Calculations on zinc-blende gallium arsenide (biaxially strained by +2% in the (110) plane) with GFN1-xTB (tight binding) yield an energy relative to the unstrained cell of 6.484 meV/atom and a mean in-plane stress, positive in tension of 2.127 GPa. With B3LYP, we obtain for GeSSeSn (space group P3m1, #156) (remark: doubtful: the step to a band edge, which was taken from another method's bands, may not hold here) a computed smallest direct gap of 1.674 eV. Calculations on Na3Bi (sodium bismuthide) (space group Fm-3m, #225) with r2SCAN meta-GGA yield a density of 4.199 g/cm³, a mean distance to the nearest neighbour of 3.293 Å, a lattice constant a of 7.604 Å and a mean distance from the Na site to its 8 nearest neighbours of 3.293 Å. Experimentally, Na3Bi (P63/mmc) has a density of 3.7 g/cm³ (X-ray density). Calculations on ε-cobalt monosilicide with GFN1-xTB (tight binding) yield a longitudinal speed of sound in a polycrystal of 6.834 km/s, a transverse speed of sound in a polycrystal of 3.432 km/s and an elastic Debye temperature of 507.9 K. In the lab, CoSi (P213) shows a Debye temperature of 625 K (single crystal, from elastic constants, from measured low-temperature elastic constants). Calculations on MnO2 (manganese dioxide) (space group Pa-3, #205) (ferromagnetic order) with rSCAN yield a net magnetic moment of 1.00 μB per atom. Calculations on zinc-blende CdTe (space group F-43m) (-1.5% biaxial strain in the (001) plane) with PBEsol+D3 (remark: without LO-TO splitting) yield a highest zone-center phonon frequency of 155 cm⁻¹. Experiment gives unstrained CdTe (F-43m) a highest zone-centre phonon of 141 cm⁻¹ (Raman scattering). With HSE06 hybrid DFT, we obtain for TiO2 (titanium dioxide) (space group P3221, #154) a computed band gap of 4.91 eV. As measured, TiO2 (phase not stated) has a band gap of 3.2 eV. Calculations on anatase-type ZrO2 (space group I41/amd) (-3% biaxial strain in the (110) plane) with HSE06 hybrid DFT yield a computed smallest direct gap of 5.601 eV. Experiment gives unstrained ZrO2 (monoclinic, P21/c) a smallest direct gap of 5.3 eV (electron energy loss spectroscopy). Calculations on AgCl2Na (space group P-3m1, #164) with PW91 yield a mean electron effective mass of 0.41 electron masses. With MACE-MPA-0 (machine-learned potential), we obtain for TaVCSi (space group R3m) (+0.75% biaxial strain in the (0001) plane) a volume of 13.1 Å³ per atom. With PET-MAD-S 1.6 (machine-learned potential), we obtain for As3CsHg4 (space group P4/mmm, #123) (same cell size and shape as CsCd4As3) (remark: without LO-TO splitting) a highest zone-center phonon frequency of 149 cm⁻¹. With DFT (PBEsol), we obtain for K2MnCoF6 (space group P4/mmm) (+0.8% uniaxial strain along [100]) (remark: not the ground state) a computed band gap of 0.00 eV. With DFT (PBE), we obtain for Ni3Pd (space group Cmmm, #65) (under an applied pressure of 4 GPa) a mean Fermi velocity of 2.890 10⁵ m/s, a spin polarisation near the Fermi level of -65.79 % and a largest spin moment on one atom of 0.676 μB. With AM05, we obtain for SSeZn2 (space group P-4m2, #115) a volume of 20.9 Å³ per atom. Calculations on Sn2SiGeS4Se4 (space group C2) with r2SCAN meta-GGA yield a lattice constant a of 8.404 Å, a lattice constant b of 9.579 Å, a lattice constant c of 8.337 Å, a density of 3.873 g/cm³, a mean distance to the nearest neighbour of 2.266 Å and a β of the conventional cell of 91.91 °. Calculations on defect chalcopyrite zinc indium selenide (biaxially strained by +1.5% in the (001) plane) with PET-OMAD-S (machine-learned potential) yield an energy relative to the unstrained cell of 1.677 meV/atom and a mean in-plane stress, positive in tension of 0.662 GPa. With DFT (PBE), we obtain for a two-dimensional (2D) nanosheet of GeS (germanium monosulfide) (biaxial strain ε∥ = -3%) (remark: without LO-TO splitting) a highest zone-center phonon frequency of 325 cm⁻¹. Calculations on Al2LaLuO6 (space group P-3m1, #164) with MACE-MPA-0 (machine-learned potential) yield a bulk modulus of 151 GPa. With GFN1-xTB (tight binding), we obtain for SiGe2C (space group P-4m2) (+1.5% uniaxial strain along [100]) a volume of 18.1 Å³ per atom. With SevenNet-0 (machine-learned potential), we obtain for O3TiV (space group R-3, #148) (biaxially strained by -2% in the (0001) plane) (remark: not the ground state) an energy relative to the unstrained cell of 5.677 meV/atom and a mean in-plane stress, positive in tension of -4.206 GPa. With revPBE+D3(BJ), we obtain for AsCd3P (space group P3m1, #156) (under an applied pressure of 2 GPa) a volume of 20.8 Å³ per atom. Calculations on In3Al3N4P2 (space group P3m1) (on the lattice of In3Al3N4As2) with HSE06 hybrid DFT yield a computed band gap of 0.00 eV. Calculations on NbP2Ta (space group P3m1, #156) with DFT (PBE) (remark: doubtful) yield a density of states within about 0.2 eV of the Fermi level of 0.412 states/eV per atom. With DFT-LDA, we obtain for a two-dimensional (2D) nanosheet of Ba2GeSe4Sn (same cell size and shape as Ba2SnGeS4) (remark: doubtful) an electron affinity of 2.93 eV. With DFT (PBEsol), we obtain for Mg4Se3S (space group P-43m) a computed band gap of 2.61 eV. With DFT (PBEsol), we obtain for O4VW (space group Immm, #71) a net magnetic moment of 0.00 μB per atom. Calculations on MgSiN2 (magnesium silicon nitride) (space group P-6m2, #187) with DFT (PBE) yield a density of states within about 0.2 eV of the Fermi level of 0.647 states/eV per atom and a mean Fermi velocity of 2.152 10⁵ m/s. Calculations on Co11Pd3 (space group P3m1, #156) with MACE-MPA-0 (machine-learned potential) yield a lowest optical phonon at the zone centre (negative if imaginary) of 30.56 cm⁻¹. Calculations on h-BN (space group P63/mmc) (-1% biaxial strain in the (0001) plane) with GFN1-xTB (tight binding) yield an energy relative to the unstrained cell of 6.399 meV/atom and a mean in-plane stress, positive in tension of -11.41 GPa. Calculations on Fe2LaO6Y (space group P4/mmm, #123) with DFT (PBE) yield a density of 6.492 g/cm³, a mean distance to the nearest neighbour of 2.064 Å, a lattice constant a of 5.407 Å, a lattice constant c of 3.810 Å and a mean distance from the Fe site to its 6 nearest neighbours of 1.910 Å. Calculations on HfN3NbTi (space group Cmcm, #63) with r2SCAN meta-GGA yield a density of states within about 0.4 eV of the Fermi level of 0.407 states/eV per atom. With DFT (PBE), we obtain for Ge4SSe3 (space group Pm, #6) (under uniaxial strain of -0.5% in the [010] direction) a mean electron effective mass of 0.25 electron masses.